Calculated properties

compound, space group, case, theory, remark, result, lab value
NaBiZr2O6, P4/mmm, -, WC, -, E_f -2.63 eV/atom, -
LuAlO3, Imma, -, PBEsol, -, average volume per atom 10.0 A^3/atom, -
Na₂FeVO₄, C2/m, -, PBE, -, net spin moment 0.62 μB/atom, -
corundum-type In₂O₃, R-3c, -, SCAN, doubtful: it includes the strain energy of another functional's geometry, E_f -1.85 eV/atom, "formation enthalpy -925.92 kJ/mol (α, 298 K)"
Cu₂AlSe₂, I4/mmm, -, PBEsol, doubtful: the cell is unstable against strain in DFT, elastic stiffness constant C11 96.09 GPa; elastic stiffness constant C12 27.38 GPa; elastic stiffness constant C13 41.02 GPa; elastic stiffness constant C33 143.3 GPa; elastic stiffness constant C44 -37.78 GPa, -
GaS, -, "sheet, +2.4% biaxial strain in its plane", r²SCAN+SOC, -, conduction band minimum below the vacuum level 3.99 eV, -
CoCd₃O₄, Pm, -, MACE-MPA-0 (machine-learned potential), -, average volume per atom 15.7 A^3/atom, -
Fe7Co4Ni3, Pm, +0.75% shear strain between [001] and [010], PBEsol, -, N(E) within ~0.4 eV of EF 1.127 states/eV per atom; spin polarization ratio near the Fermi energy -27.96 %; largest atomic spin magnetic moment 2.529 μ_B; total energy per atom referenced to zero strain 0.243 meV atom⁻¹; shear stress 0.978 GPa, -
Mg6CdZnS8, Cmmm, -, revPBE+D3, -, me* 0.31 m₀, -
ReMoS₂Se₂, P3m1, -, r²SCAN+rVV10, doubtful: it includes the strain energy of another functional's geometry, E_f -0.56 eV/atom, -
AgMg, R-3m, -, PBEsol, -, E_f -0.12 eV/atom, "AgMg (B2, Pm-3m): formation enthalpy -37.6 kJ/mol"
TaIr3, Pm-3m, on the lattice of ZrIr3, PBE, -, average nearest-neighbour interatomic distance 2.812 Å; Ta-site bond length averaged over the 12 nearest neighbours 2.812 Å, -
Al3GaN4, Pm-3m, at 3 GPa, PBEsol, -, minimum optical phonon frequency ω_min at the Γ point (imaginary modes negative) 230.2 cm⁻¹, -
InAl2Bi3, P3m1, -, PET-MAD-S 1.6 (machine-learned potential), without LO-TO splitting, highest optical phonon frequency at Γ 300 cm⁻¹, -
Nb₂O₅, I4/mmm, -, PBE, -, average volume per atom 19.1 A^3/atom, Nb2O5 (C2/c): volume 11.91 Å³/atom (diffraction)
ordered Sn₀.₅Si₀.₅O₂, P2, -, r2SCAN, doubtful: it includes the strain energy of another functional's geometry, E_f -2.18 eV/atom, -
ordered Zr₀.₂₅Ti₀.₇₅N, R-3m, ε_biax = -0.8% in the (0001) plane, GFN1-xTB (tight binding), -, average volume per atom 9.4 A^3/atom, -
ordered Ga₀.₅Al₀.₅P, R3m, "12% unlike-species pairs, R3m ordering", PBE, -, mass density 3.158 g/cc; average nearest-neighbour interatomic distance 2.383 Å; cell parameter a 3.893 Å; unit cell dimension c 76.26 Å, -
zinc-blende SnC, -, -, SevenNet-l3i5 (machine-learned potential), -, "empirical Vickers hardness estimate 9.972 GPa; longitudinal sound velocity vl (polycrystalline) 5.746 km/s; speed of sound (shear waves, polycrystal) 3.166 km/s; θD from the mean sound velocity 412.9 K", -
KAlMo₂O₈, P-3m1, pressure: 4.5 GPa, PBEsol, -, static dielectric constant ε0 6.7, -
Ta₂W₃Ge₅Si₅, Cm, -, PBEsol, -, min. Ta–1NN distance 2.656 Å; distance from Ta to its farthest first-shell neighbor 2.741 Å, -
ordered Ga₀.₇₅Al₀.₂₅N, R-3m, -, MACE-MPA-0 (machine-learned potential), -, minimum optical phonon frequency ω_min at the Γ point (imaginary modes negative) 94.05 cm⁻¹, -
HfZrNbN₃, P3m1, +3% [0001] uniaxial strain, PBEsol, -, "N(E) within ~0.2 eV of EF 0.340 states/eV per atom; uniaxial stress (+ tensile, − compressive) 9.972 GPa", -
AlB₃N₄, P-4m2, -, PBE, doubtful, hole eff. mass (directional harmonic avg.) 0.863 m₀, -